First-principles data

We ran HISS on tetragonal La2O2Te (No. 139) (structure relaxed at the r²SCAN level) and found that its computed band gap is 3.04 eV.

When LiIn (Fd-3m) is calculated with r2SCAN+D3, the volume is 19.3 Å³/atom. In experiments on LiIn (Fd-3m), the volume is 19.53 Å³/atom (diffraction).

We ran r2SCAN+rVV10 on monoclinic NaH3Se2O6 (No. 14) and found that its cohesive energy is 3.67 eV per atom.

When chalcopyrite CdSnAs2 (I-42d) is calculated with PBE0, the energy of formation is -0.19 eV/atom. When CdSnAs2 (I-42d) is measured, the formation enthalpy is -60.7 kJ/mol.

We ran rev-vdW-DF2 on defect chalcopyrite HgIn2Te4 and found that its volume is 35.5 Å³/atom. In the lab, it shows a volume of 33.81 Å³/atom (diffraction).

We ran PBEsol on filled skutterudite LaFe4Sb12 and found that its spin moment of Fe is 0.25 μB.

We ran DD-RSH-CAM with spin-orbit coupling on cassiterite (SnO2) (structure relaxed at the r²SCAN level) and found that its computed least direct gap is 4.14 eV. Measurements on it find a band gap of 3.6 eV (bulk).

We ran optB88-vdW on Na7Co2O6 (C2/c) and found that its lattice constant a is 14.670 Å, its lattice constant b is 5.724 Å, its lattice constant c is 10.538 Å and its cell angle β is 105.53 degrees.

When melilite-type Sr2CdGe2OS6 (structure relaxed at the r²SCAN level) is calculated with HISS, the computed band gap is 4.17 eV. Measurements on it find a band gap of 3.13 eV (powder, 295 K, diffuse reflectance).

When CsBiGeS4 (P21/c) is calculated with r2SCAN0, the lattice constant a is 6.627 Å, the lattice constant b is 7.035 Å, the lattice constant c is 19.214 Å and the cell angle β is 111.11 degrees.

We ran BEEF-vdW on strontianite (SrCO3) (No. 62) and found that its lattice constant a is 6.220 Å, its lattice constant b is 5.190 Å and its lattice constant c is 8.494 Å. Measurements on it find a = 5.997, b = 5.09, c = 8.358 Å (diffraction, on the paper's own axes).

We ran RPBE on cubic NH4Cl (No. 215) and found that its energy of formation is -0.50 eV/atom. When NH4Cl (II, Pm-3m) is measured, the formation enthalpy is -0.5434 eV/atom (298 K).

We ran LAK on triclinic lanthanum copper manganese sulfide (La4Cu6MnS10) (No. 2) and found that its lattice constant a is 6.781 Å, its lattice constant b is 7.399 Å, its lattice constant c is 8.978 Å, its cell angle α is 83.56 degrees, its cell angle β is 74.46 degrees and its cell angle γ is 89.76 degrees.

When C15 HfZn2 (No. 227) is calculated with revPBE+D3, the longitudinal speed of sound is 4.51 km/s, the transverse speed of sound is 2.59 km/s and the Debye temperature is 342 K. Measurements on it find a Debye temperature of 289 K (calorimetric, low-temperature thermal measurement).

We ran optB88-vdW on CsCl-type CsI (Pm-3m) and found that its longitudinal speed of sound is 2.37 km/s, its transverse speed of sound is 1.38 km/s and its Debye temperature is 126 K. Experimentally, it has a longitudinal speed of sound of 2.212 km/s (CsCl structure, polycrystal, derived from elastic constants and density, VRH average), a transverse speed of sound of 1.267 km/s (CsCl structure, polycrystal, derived from elastic constants and density, VRH average) and a Debye temperature of 115 K (from elastic constants).

We ran optB86b-vdW on lacunar spinel AlV4S8 (No. 216) and found that its net moment is 0.08 μB/atom.

We ran r2SCAN on rhombohedral chromium fluoride (CrF3) (No. 167) and found that its cohesive energy is 4.62 eV per atom. In experiments on it, the cohesive energy is 4.35 eV per atom (heats of formation).

When orthorhombic barium europium zinc oxide (BaEu2ZnO5) (No. 62) is calculated with r2SCAN, the cohesive energy is 5.21 eV per atom.

When iridarsenite (IrAs2) is calculated with OFR2, the computed band gap is 0.81 eV. In experiments on it, the optical gap is 1.0 eV (298 K, approximate).

When cubic La-V-Al compound LaV2Al20 (No. 227) is calculated with rev-vdW-DF2, the energy of formation is -0.22 eV/atom.

We ran MS2 on δ3-MoN and found that its elastic constant C33 is 781 GPa, its elastic constant C44 is 275 GPa and its elastic constant C66 is 183 GPa.

We ran PBE on cubic Ni-V-Ga compound Ni2VGa (No. 225) and found that its energy of formation is -0.28 eV/atom.

When tetragonal cesium silver titanium sulfide (Cs2Ag2TiS4) (No. 132) is calculated with r2SCAN+rVV10, the energy of formation is -1.20 eV/atom.

We ran LAK on 3R-CuGaO2 and found that its energy of formation is -1.59 eV/atom.